* MgAl$_{2}$Te$_{4}$ (space group C2): DFT-HSE06 lattice constant a 8.815 Å, lattice parameter b 11.79 Å, lattice parameter c 6.233 Å, ρ 4.266 g/cm3, average nearest-neighbor distance 2.655 Å, mean bond length at the Al site for 4-fold coordination 2.630 Å
* Ga$_{4}$Al$_{3}$P$_{7}$ (space group Imm2), neutral $\mathrm{Va_{Al}}$ (site 2 of 2), 28-atom simulation cell: LC-ωPBE (remark: doubtful: the moment doesn't fit the electron count, so bands are partly filled on this k-mesh) calculated widest band gap in the vicinity of the Fermi level 0.815 eV, calculated ε(lowest unoccupied) − ε(highest occupied) 0.000 eV, net spin magnetisation per cell 2 Bohr magnetons, maximum atom-resolved spin moment 0.496 Bohr magnetons
* LiCaTlSn (space group F-43m): DFT-r2SCAN cell volume per atom 25.4 Å³/atom
* SrTl2SnCl6 (space group R3), Br substituting for Cl (site 2 of 2), 1 in 18: DFT-PBEsol calculated widest band gap in the vicinity of the Fermi level 3.263 eV, calculated ε(lowest unoccupied) − ε(highest occupied) 3.263 eV
* CoGaB$_{2}$O$_{6}$ (space group R-3): DFT-PBEsol lattice constant a 4.513 Å, lattice parameter c 13.91 Å
* CaMgCu (space group P31m): DFT (LDA) DOS within ~0.4 eV of E$_{F}$ 0.613 states/eV per atom
* IrNi$_{5}$(010) slab (space group Amm2), film thickness 3.8 Å: DFT (LDA) magnetization M 0.74 μB/atom
* In2S3 (space group Fddd), (010) surface, 5.4 Å film: DFT-HSE06 calculated bandgap energy 3.28 eV; vs measured: bulk In2S3 (beta, tetragonal, I41/amd): band gap = 2.0 eV (single crystal, optical absorption)
* ordered Sc$_{0.875}$Ga$_{0.125}$N (space group C2/m), neutral $\mathrm{Ga_{Sc}}$ (site 2 of 4), pure-element reservoirs, 32-atom supercell: MACE-MPA-0 (machine-learned potential) E$_{form}$ 4.04 eV
* ordered Hf$_{0.75}$Ti$_{0.25}$O$_{2}$ (space group P-43m), neutral $\mathrm{Hf_{i}}$, pure-element reservoirs, 24-atom supercell: DFT-HSE06 (remark: doubtful: two programs disagree under PBEsol) E$_{form}$ 4.11 eV
* CuCdAlS$_{3}$ (space group Cm): DFT-PBEsol minimum optical phonon frequency ω$_{min}$ at the Γ point (imaginary modes negative) 58.77 cm⁻¹
* La$_{2}$PtNi$_{4}$Sb$_{3}$ (space group C222), $\mathrm{Sn_{Sb}}$ (5-fold site), 1-in-9 replacement: optB88-vdW DOS within ~0.4 eV of E$_{F}$ 0.734 states/eV per atom
* CsBH$_{4}$ (cesium borohydride) (space group F-43m), (110) surface, film thickness 12.8 Å: DFT-PBEsol ionization energy 6.15 eV
* LaCoAs$_{2}$(101) slab (space group P4/nmm), film thickness 10.9 Å: DFT-PBEsol DOS within ~0.2 eV of E$_{F}$ 0.600 states/eV per atom, maximum atom-resolved spin moment 0.000 Bohr magnetons
* Heusler TiCo$_{2}$Sn: DFT-PBEsol DOS within ~0.4 eV of E$_{F}$ 0.573 states/eV per atom, spin polarization near the Fermi level -2.98 %, maximum atom-resolved spin moment 1.011 Bohr magnetons; vs measured: ordered moment = 1.03 μB (for Co, Moment per Co)
* Rb2MnI6 (space group Fm-3m), neutral I vacancy, 36-atom cell: DFT-r2SCAN maximum atom-resolved spin moment 4.056 Bohr magnetons
* MnAg3S4 (space group I-42m): DFT (LDA) (remark: doubtful: it includes the strain energy of another functional's geometry) E$_{form}$ -0.21 eV atom⁻¹
* ordered Mg$_{0.5}$Hg$_{0.25}$Zn$_{0.25}$S (space group P3m1), $\mathrm{Tl_{Hg}}$, 1-in-4 replacement: DFT-HSE06 (remark: doubtful) net spin magnetisation per cell 0.500 Bohr magnetons, maximum atom-resolved spin moment 0.131 Bohr magnetons
* Hf$_{2}$WTiO$_{8}$ (space group C2): DFT-HSE06 maximum atom-resolved spin moment 0.683 Bohr magnetons
* Sr$_{2}$FeNbO$_{6}$ (strontium iron niobate) (space group P2$_{1}$/c), (010) surface, film thickness 5.6 Å: PBEsol+DMFT (remark: not the ground state) maximum dynamically screened moment of a d shell in the paramagnetic state 4.647 Bohr magnetons, maximum equal-time d-shell moment 4.682 Bohr magnetons
* InGa$_{2}$S$_{2}$Se (space group Cm): PET-OMat-S+D3(BJ) (machine-learned potential) Hill shear modulus 13.55 GPa, isotropic Young's modulus in the Voigt–Reuss–Hill (VRH) scheme 34.46 GPa, highest phonon frequency at q = 0 for the cell used in the calculation 328.8 cm⁻¹, Poisson's ratio ν$_{H}$ in the Hill approximation 0.271
* InBi3SSeTe4 (space group Cm): PET-MAD-S 1.6 (machine-learned potential) (remark: doubtful: it includes the strain energy of another functional's geometry) energy relative to the composition-weighted average of In$_{4}$SSeTe$_{4}$ and Bi$_{4}$SSeTe$_{4}$ in their Cm forms 9.777 meV atom⁻¹
* HfSn$_{4}$S$_{9}$Se (space group Cm), atomically thin sheet, thickness of 2 layers: r²SCAN+D3(BJ) cleavage energy 0.31 J/m2
* Pt3TeSe4S (space group Cm): TM DOS within ~0.4 eV of E$_{F}$ 0.228 states/eV per atom